We ran OFR2 on PtPdNi2Si2 (space group P4mm) (-1.6% uniaxial strain along [001]) and found that its DOS within ~0.2 eV of E_F is 0.147 states/eV per atom, its strain energy is 2.752 meV per atom and its stress along the uniaxial loading direction (positive for tension) is -4.350 GPa.

We ran DFT (LDA) on ZnCd3S4 (space group Pm-3m) (remark: doubtful: the cell and its end members may not have kept one structure) and found that its ΔE_mix vs. Fm3̄m CdS and Fm3̄m ZnS is 38.29 meV per atom.

We ran vdW-DF-C09 on HfNbMo (space group Imma, no. 74) and found that its calculated band gap E_g is 0.00 eV.

When TiP₄ (space group C2/m, no. 12) is calculated with PET-OMat-S (machine-learned potential), the minimum optical phonon frequency ω_min at the Γ point (imaginary modes negative) is 115.5 cm^-1.

We ran DFT (LDA) on ordered TlI₀.₅Cl₀.₅ (space group Amm2, no. 38) (+1% biaxial strain parallel to (001)) (remark: without LO-TO splitting) and found that its top zone-centre optical mode is 119 cm^-1.

We ran PET-OMat-S (machine-learned potential) on Nb₅Mo (space group P4/mmm, no. 123) and found that its volume per atom is 17.8 A^3/atom.

When NbMo₂ (space group Cmmm, no. 65) is calculated with hybrid DFT (HSE06), the DOS within ~0.2 eV of E_F is 0.427 states/eV per atom.

When Pd₂Co₃In₃ (space group P6̄2m, no. 189) is calculated with AM05, the calculated band gap E_g is 0.00 eV.

When BeCdGe₂As₄ (space group I4̄, no. 82) is calculated with rev-vdW-DF2, the hole effective mass (harmonic mean over directions) is 0.076 mₑ.

When Fe₈Co₂GaSn (space group I4/mmm, no. 139) is calculated with DFT-PBEsol, the magnetic moment per atom is 1.63 Bohr magnetons per atom.

When CoCuSn₂ (space group P3̄m1, no. 164) is calculated with DFT (r2SCAN), the ρ(300 K) is 12.1 μΩ-cm.

We ran DFT-PBEsol on IrRu₃ (space group P6₃/mmc, no. 194) and found that its bulk elastic modulus is 364 GPa.

When HfZr3O (space group Pm-3m) is calculated with DFT (r2SCAN), the DOS within ~0.2 eV of E_F is 0.703 states/eV per atom, the G_VRH is 75.95 GPa, the E_VRH is 192.3 GPa, the C11 is 213.7 GPa, the C12 is 98.53 GPa and the C44 is 91.39 GPa.

We ran DFT-PBEsol on ordered Ba₁.₅Sr₀.₅SnTe₃ (space group Cm, no. 8) and found that its volume per atom is 37.4 A^3/atom.

We ran DFT-PBEsol on CdGePAs (space group I2₁2₁2₁, no. 24) and found that its G_VRH is 32.58 GPa, its E_VRH is 84.08 GPa, its VRH Poisson's ratio is 0.290, its polycrystalline longitudinal sound velocity is 4.636 km/s and its polycrystalline shear wave velocity is 2.520 km/s.

When LaRh3B (Pm-3m) is measured, the band gap is 0 eV (a metal, no gap). When LaRh3B (space group Pm-3m) is calculated with hybrid DFT (HSE06), the calculated band gap E_g is 0.00 eV.

We ran hybrid DFT (HSE06) on Li3Ag2AuF6 (space group C2/m) and found that its calculated E_g (direct) is 3.354 eV.

When ZnScS₂ (space group R3̄m, no. 166) is calculated with HISS, the bulk elastic modulus is 67 GPa.

When ScGa₂N₃ (space group Immm, no. 71) is calculated with PET-OMat-S (machine-learned potential), the volume per atom is 10.4 A^3/atom.

When Mg₂CdSc₆In₃ (space group C2/m, no. 12) is calculated with AM05, the DOS within ~0.4 eV of E_F is 0.922 states/eV per atom.

When YNaSe₂ (space group P3̄m1, no. 164) is calculated with DFT-PBEsol, the volume per atom is 25.4 A^3/atom.

When La₂Ni₂ON₃ (space group Fmmm, no. 69) is calculated with DFT-PBEsol, the DOS within ~0.4 eV of E_F is 0.770 states/eV per atom, the G_VRH is 85.28 GPa, the E_VRH is 219.4 GPa, the highest zone-center phonon frequency of the computed cell is 687.5 cm^-1, the VRH Poisson's ratio is 0.286 and the polycrystalline longitudinal sound velocity is 6.204 km/s.

When Y₂Fe₂CSi₂ (space group C2/m, no. 12) (pressure: 1.5 GPa) is calculated with DFT (r2SCAN), the maximum distance from Y to its first-shell neighbors is 2.556 angstrom and the relative change in volume ΔV/V_0 is -1.110 %.

Experiment gives unstrained CuInSe2 (I-42d) a band gap of 1.04 eV (298 K). We ran hybrid DFT (HSE06) on chalcopyrite CuInSe2 (space group I-42d) (+1.6% uniaxial strain along [110], other dimensions held) and found that its calculated E_g (direct) is 0.715 eV.